As measured, CdCr2O4 (Fd-3m) has a highest zone-centre phonon of 647 cm⁻¹ (cubic spinel, single crystal, 290 K, Raman scattering). Within MS2, spinel CdCr₂O₄ (remark: without LO-TO splitting) is found to have a highest optical phonon frequency at Γ of 680 cm^-1.
stibnite Sb₂S₃ (space group Pnma, #62) was studied in GGA-PBEsol (remark: without LO-TO splitting), where its highest optical phonon frequency at Γ equals 324 cm^-1.
Within B3LYP, monoclinic K₃YF₆ (potassium yttrium fluoride) (space group P2₁/c, #14) (remark: without LO-TO splitting) is found to have a highest optical phonon frequency at Γ of 454 cm^-1.
Within GGA-PBEsol, 1T-TiSe₂ (space group P3̄m1, #164) (remark: without LO-TO splitting) is found to have a highest optical phonon frequency at Γ of 305 cm^-1.
In experiments on EuSe (Fm-3m), the zone-centre TO phonon is 130 cm⁻¹ (cubic, 4.2 K, Raman scattering). rock-salt EuSe (space group Fm-3m) was studied in GGA-PBE (remark: without LO-TO splitting), where its highest optical phonon frequency at Γ equals 133 cm^-1.
When EuTe (Fm-3m) is measured, the highest zone-centre phonon is 109.5 cm⁻¹ (film, 5 K, far-infrared transmission). rock-salt EuTe (space group Fm3̄m, #225) was studied in HSE06 hybrid DFT (remark: without LO-TO splitting), where its highest optical phonon frequency at Γ equals 101 cm^-1.
V₂AlC MAX phase was studied in revPBE (remark: without LO-TO splitting), where its highest optical phonon frequency at Γ equals 686 cm^-1.
When KTaO3 (Pm-3m) is measured, the highest zone-centre phonon is 543 cm⁻¹ (powder, 300 K, infrared reflectivity). cubic perovskite KTaO₃ was studied in r2SCANh (remark: without LO-TO splitting), where its highest optical phonon frequency at Γ equals 536 cm^-1.
Experiment gives GaN (F-43m) a highest zone-centre phonon of 552 cm⁻¹. Within B3LYP, zinc-blende GaN (remark: without LO-TO splitting) is found to have a highest optical phonon frequency at Γ of 532 cm^-1.
Within vdW-DF3-opt2, Bi2MnTe4 (space group R-3m) (remark: without LO-TO splitting) is found to have a highest optical phonon frequency at Γ of 146 cm^-1.
When ZnO (P63mc) is measured, the highest zone-centre phonon is 551.7 cm⁻¹ (single crystal, 10 K, inelastic neutron scattering). Within HSE06+D3, wurtzite ZnO (space group P63mc) (remark: without LO-TO splitting) is found to have a highest optical phonon frequency at Γ of 566 cm^-1.
Experimentally, SrWO4 (I41/a) has a highest zone-centre phonon of 921 cm⁻¹ (room-temperature Raman scattering). scheelite SrWO₄ was studied in RPBE (remark: without LO-TO splitting), where its highest optical phonon frequency at Γ equals 891 cm^-1.
rhombohedral CdCl₂ (cadmium chloride) (space group R3̄m, #166) was studied in r2SCAN+rVV10 (remark: without LO-TO splitting), where its highest optical phonon frequency at Γ equals 233 cm^-1.
Experiment gives PbSe (Fm-3m) a zone-centre TO phonon of 44 cm⁻¹ (NaCl type, 77 K). Within GGA-PBE, B1 PbSe (remark: without LO-TO splitting) is found to have a highest optical phonon frequency at Γ of 31 cm^-1.
Measurements on HgSe (F-43m) find a highest zone-centre phonon of 133 cm⁻¹ (90 K, Raman scattering). zinc-blende HgSe (space group F4̄3m, #216) was studied in revPBE (remark: without LO-TO splitting), where its highest optical phonon frequency at Γ equals 101 cm^-1.
trigonal PtSe₂ (platinum selenide) (space group P3̄m1, #164) was studied in r2SCAN+D4 (remark: without LO-TO splitting), where its highest optical phonon frequency at Γ equals 229 cm^-1.